Simulation summary

Formula & Symmetry & Case & Functional & Remark & Result & expt. \\
\hline
SiC & P-6m2 & -1% uniaxial strain along [1-100] & rev-vdW-DF2 & - & energy relative to the unstrained cell 2.020 meV/atom; uniaxial stress, positive in tension -4.644 GPa & - \\
In$_{3}$AlCd$_{2}$O$_{8}$ & R$\bar{3}$m, no. 166 & +3.6% (0001) biaxial strain & DFT-PBE & doubtful & hole mass (harmonic mean over directions) 1.854 m_e; energy relative to the unstrained cell 25.37 meV/atom & - \\
ScNi2Si2 & I4/mmm & - & DFT-PBEsol & - & lattice constant a 3.774 Å; lattice constant c 9.527 Å; density 5.349 g/cm³; mean distance to the nearest neighbour 2.382 Å & a = 3.806, c = 9.579 Å (tetragonal) \\
AlFeLa$_{2}$O$_{6}$ & Pmmm, no. 47 & - & rev-vdW-DF2 & - & density 6.880 g/cm³; mean distance to the nearest neighbour 2.051 Å; lattice constant a 3.781 Å; lattice constant b 3.811 Å; lattice constant c 7.649 Å; mean distance from the La site to its 4 nearest neighbours 2.683 Å & - \\
ordered Ga$_{0.5}$Al$_{0.5}$Sb & R3m, no. 160 & -4.5% [11$\bar{2}$0] uniaxial strain, lateral dimensions fixed & PBE0@PBE & - & computed band gap 1.48 eV & - \\
GaScO$_{3}$ & C2/m, no. 12 & - & SevenNet-l3i5 (machine-learned potential) & - & lowest optical phonon at the zone centre (negative if imaginary) 90.94 cm⁻¹ & - \\
ZnAuNiPt & F$\bar{4}$3m, no. 216 & - & DFT-PBE & doubtful & density of states within about 0.2 eV of the Fermi level 0.598 states/eV per atom & - \\
R8 Ge & - & - & Tersoff (force field) & doubtful & volume 21.0 Å³/atom & Ge (Fd-3m): volume 22.63 Å³/atom (diffraction) \\
MoZrN$_{2}$ & P$\bar{6}$m2, no. 187 & - & PET-OMat-S (machine-learned potential) & - & bulk modulus 231 GPa & - \\
Cd$_{2}$Mg$_{5}$O$_{7}$ & I4/mmm, no. 139 & -3% (001) biaxial strain & DFT-PBE & - & mean electron effective mass 0.28 m_e & - \\
Ru3Rh & Pmm2 & - & DFT (r2SCAN) & - & volume 13.6 Å³/atom & - \\
NiSi2 & Fm-3m & - & RPBE & - & lowest optical phonon at the zone centre (negative if imaginary) 292.2 cm⁻¹ & - \\
NbVO$_{4}$ & P$\bar{4}$m2, no. 115 & - & WC & doubtful: it includes the strain energy of another functional's geometry & formation energy -2.54 eV/atom & - \\
NiPt$_{2}$Co & Cmmm, no. 65 & +1% (010) biaxial strain & DFT (LDA) & - & net magnetic moment 0.80 μB/atom & - \\
Pb$_{2}$SbTaO$_{6}$ & Fm$\bar{3}$m, no. 225 & - & DFT-PBE & - & density 8.807 g/cm³; mean distance to the nearest neighbour 2.223 Å; lattice constant a 8.496 Å; mean distance from the Sb site to its 6 nearest neighbours 2.254 Å & - \\
Ge$_{2}$BiSbS$_{5}$ & R3m, no. 160 & - & optB88-vdW & - & formation energy -0.39 eV/atom & - \\